According to DFT-PBEsol, V2MnCo (P4/mmm) has a cell volume per atom of 11.5 Å³/atom.
According to PET-OMat-S (machine-learned potential), AuAlSn2O6 (Pmm2, #25) (at a pressure of 5 GPa) has a cell volume per atom of 12.8 Å³/atom.
At the DFT-PBEsol level, SrBaTi2O6 (P4/mmm, #123) (biaxially strained by -1% in the (001) plane) shows a cell volume per atom of 12.0 Å³/atom.
According to DFT-PBEsol, MgZnSn2O6 (R3, #146) has a cell volume per atom of 11.4 Å³/atom.
At the DFT-PBEsol level, Al4AsP3 (P-43m, #215) shows a cell volume per atom of 21.1 Å³/atom.
At the PET-MAD-S 1.6 (machine-learned potential) level, Li2PbWO6 (P4/m) shows a cell volume per atom of 12.0 Å³/atom.
According to DFT-PBEsol, Na2Ag3Cl5 (C2/m, #12) (biaxially strained by -3% in the (100) plane) has a cell volume per atom of 20.4 Å³/atom.
At the DFT-r2SCAN level, zinc-blende InSb (F-43m) shows a cell volume per atom of 35.2 Å³/atom. In the lab, it shows a volume of 34.12 Å³/atom (diffraction).